Zn3As2O6 (Pbam): theory against experiment

Density: experiment: 4.28 g/cm³ (reinerite, calculated from X-ray cell); 4.27 g/cm³ (reinerite, specific gravity) | calculated: r²SCAN 4.26 g/cm³; GGA-PBEsol 4.25 g/cm³; r2SCAN+rVV10 4.36 g/cm³
Volume: experiment: 15.58 Å³/atom (diffraction) | calculated: r2SCAN+rVV10 15.32 Å³/atom; r²SCAN 15.68 Å³/atom; GGA-PBEsol 15.71 Å³/atom